Simulation summary

In3GaSe2S2 (R3m); MACE-MPA-0+D3(BJ) (machine-learned potential); cell volume per atom: 27.2 Å^3/atom
monoclinic ordered In0.25Al0.25Ga0.5As0.5P0.5 (Pm, #6); PBEsol; mean distance between the phosphorus site and the 4 closest atoms: 2.420 Å
Ag$_{3}$Zn$_{3}$Ge$_{2}$ (Pmm2, no. 25), biaxially strained by +2.4% in the (001) plane, cell otherwise fixed; PBE+D3; calculated energy band gap: 0.00 eV
Au$_{2}$Se$_{3}$ (Fdd2, no. 43); LAK (remark: doubtful: it includes the strain energy of another functional's geometry); heat of formation: -0.01 eV atom⁻¹
MgP$_{2}$O$_{6}$ (P4$_{2}$/mnm, no. 136); MACE-MPA-0 (machine-learned potential) (remark: without LO-TO splitting); highest-frequency Γ mode without LO–TO splitting: 969 1/cm
MgS (P63mc); LDA; cell volume per atom: 21.8 Å^3/atom [measured: MgS (Fm-3m): volume = 17.61 Å³/atom (diffraction)]
Sr$_{2}$HfTiO$_{6}$ (P4/mmm, no. 123), under biaxial strain of -0.5% in the (100) plane; PBEsol; total energy per atom referenced to zero strain: 0.818 meV per atom; average in-plane stress (tensile positive): -1.820 GPa
LiBiO$_{3}$ (R$\bar{3}$, no. 148); PBEsol; average electron effective mass: 0.35 mₑ
CoNiCu (P3m1, no. 156); EAM (force field); single-crystal elastic constant C44: 60.00 GPa
HfNb$_{3}$O$_{8}$ (Cm, no. 8); PET-OMat-S (machine-learned potential); cell volume per atom: 14.2 Å^3/atom
FeSi2 (P4/mmm), -1.5% uniaxial strain along [100]; PET-OMat-S (machine-learned potential); cell volume per atom: 12.4 Å^3/atom [measured: unstrained FeSi2 (P4/mmm): volume = 12.88 Å³/atom (diffraction)]
AlInGa2O6 (P-3m1, trigonal), +1.5% biaxial strain in the (10-10) plane, other dimensions held; MACE-MPA-0 (machine-learned potential); total energy per atom referenced to zero strain: 5.618 meV per atom; average in-plane stress (tensile positive): 5.227 GPa